First-principles data

Within SCAN, CeCu2Si2 (No. 139) is found to have a density of states N(E) averaged over approximately E_F ± 0.2 eV of 0.949 states/eV per atom. AsIn4N2Sb (No. 115) was studied in DFT-LDA, where its density of states N(E) averaged over approximately E_F ± 0.2 eV equals 0.251 states/eV per atom. MgNi4Sn2Sr (No. 166) was studied in DFT (PBEsol), where its density of states N(E) averaged over approximately E_F ± 0.2 eV equals 0.610 states/eV per atom. HfNi3Si4 (No. 6) ((010) in-plane biaxial strain of -1.5%) was studied in DFT (PBEsol), where its density of states N(E) averaged over approximately E_F ± 0.2 eV equals 0.392 states/eV per atom, its strain energy equals 5.010 meV/atom and its mean biaxial stress (tension positive) equals -3.939 GPa. Within DFT (PBEsol), CrPt3 (No. 194) is found to have a density of states N(E) averaged over approximately E_F ± 0.2 eV of 1.398 states/eV per atom, an electron spin polarization in an energy window around E_F of 60.82 % and a maximum local spin moment of 2.369 Bohr magnetons. In experiments on CrPt3 (Pm-3m), the ordered moment is 2.88 μB (for Cr, polarized neutron diffraction). Within WC, BCo (No. 62) (remark: doubtful: the average over energy may be far from the value at the Fermi level itself, and can even change the other way) is found to have a density of states N(E) averaged over approximately E_F ± 0.2 eV of 0.210 states/eV per atom. Within DFT (PBEsol), Hf3NbCN2 (Imm2) (+0.5% uniaxial strain along [001]) is found to have a density of states N(E) averaged over approximately E_F ± 0.2 eV of 0.431 states/eV per atom, a strain energy of 0.357 meV/atom and a uniaxial stress (tension positive) of 1.988 GPa. Ti4WMn5 (P4/mmm) was studied in DFT (r2SCAN) (remark: doubtful), where its density of states N(E) averaged over approximately E_F ± 0.2 eV equals 0.636 states/eV per atom, its electron spin polarization in an energy window around E_F equals -66.24 %, its G_H equals 86.45 GPa, its VRH-averaged elastic modulus E equals 218.6 GPa, its C11 equals 324.0 GPa and its C12 equals 87.25 GPa. Within DFT (r2SCAN), Mo6W (No. 12) is found to have a density of states N(E) averaged over approximately E_F ± 0.2 eV of 0.574 states/eV per atom. Within DFT-LDA, Mg3SnY4 (No. 166) is found to have a density of states N(E) averaged over approximately E_F ± 0.2 eV of 0.805 states/eV per atom. HgO (I4/mmm) was studied in hybrid DFT (HSE06), where its density of states N(E) averaged over approximately E_F ± 0.2 eV equals 0.226 states/eV per atom and its Fermi velocity averaged over the Fermi surface equals 3.397 10⁵ m/s. Ta3Al (P4/mmm) was studied in optB88-vdW, where its density of states N(E) averaged over approximately E_F ± 0.2 eV equals 0.651 states/eV per atom. Within DFT-LDA, TaTiW6 (No. 123) is found to have a density of states N(E) averaged over approximately E_F ± 0.2 eV of 0.549 states/eV per atom. Within HSEsol, Mo2NiW (No. 166) is found to have a density of states N(E) averaged over approximately E_F ± 0.2 eV of 0.656 states/eV per atom and a Fermi velocity averaged over the Fermi surface of 5.528 10⁵ m/s. CoGe2Pt2Ti (No. 187) was studied in DFT (PBEsol), where its density of states N(E) averaged over approximately E_F ± 0.2 eV equals 0.947 states/eV per atom, its electron spin polarization in an energy window around E_F equals -9.86 % and its maximum local spin moment equals 0.510 Bohr magnetons. Ti4InPbN2 (P-6m2) (-3.6% biaxial strain in the (0001) plane, other dimensions held) was studied in DFT (r2SCAN), where its density of states N(E) averaged over approximately E_F ± 0.2 eV equals 0.581 states/eV per atom, its strain energy equals 35.03 meV/atom and its mean biaxial stress (tension positive) equals -10.66 GPa.